Computed values

Ga$_{5}$AlP$_{5}$As in Cm, +1% isotropic strain within the (001) plane / HSE06@PBE / calculated energy band gap: 1.12 eV
MgZnO$_{2}$ in R-3m / DFT-PBEsol / calculated energy band gap: 2.19 eV; vs lab value: Mg0.5Zn0.5O (alloy): band gap 4.5 eV (film)
HfTi$_{3}$O$_{8}$ in P2/m, -1.5% isotropic strain within the (100) plane / GW (G0W0 from PBE) / calculated energy band gap: 3.54 eV
Ag$_{2}$TeO$_{3}$ in C2/m, uniaxial [100] strain of -1% / DFT-PBE / calculated energy band gap: 0.95 eV
BaCrS2 in P4/nmm / DFT-r2SCAN / calculated energy band gap: 0.00 eV
wurtzite InAs in P6$_{3}$mc, -4.5% isotropic strain within the (0001) plane / DFT-HSE06 / calculated energy band gap: 0.00 eV; vs lab value: InAs (wurtzite, P63mc): band gap 0.44 eV (nanostructure, 300 K, polarized photocurrent spectroscopy)
MgCd$_{2}$Zn$_{2}$O$_{5}$ in C2/m, uniaxial ε_[100] = -2.25%, ε$_{⊥}$ = 0 / DFT-PBE / calculated energy band gap: 0.38 eV
ScGaAl2S6 in R3 / GW (G0W0 from PBEsol) / calculated energy band gap: 2.84 eV
GeSiO$_{4}$ in C2, at the lattice parameters of SnSiO$_{4}$ / HSE06@PBE / calculated energy band gap: 6.06 eV
Ga$_{5}$As$_{3}$Sb$_{2}$ in R3m, +1% isotropic strain within the (0001) plane / DFT-PBE / calculated energy band gap: 0.00 eV; vs lab value: GaAs0.6Sb0.4 (alloy, F-43m): band gap 0.95 eV (298 K, E0 transition; flash-evaporated films and bulk samples, optical measurement)
α-quartz SiO$_{2}$ in P3$_{2}$21 / RPBE / calculated energy band gap: 6.99 eV; vs lab value: band gap 9.0 eV (quartz, approximate)
ScBiAl$_{2}$O$_{6}$ in R3, +1% isotropic strain within the (0001) plane / DFT-HSE06 / calculated energy band gap: 4.16 eV
Na$_{2}$Si$_{2}$O$_{5}$ in Ccc2 / HSE06@PBE / calculated energy band gap: 6.09 eV
Li$_{2}$La$_{2}$PbSi$_{2}$ in Cmc2$_{1}$ / HSE06+D3(BJ) / calculated energy band gap: 0.00 eV
ZrNbTa2Si4 in Pmmm, at 9 GPa / LAK / calculated energy band gap: 0.00 eV
ScBiTa$_{2}$O$_{4}$S$_{4}$, nanosheet / DFT-HSE06 / calculated energy band gap: 2.76 eV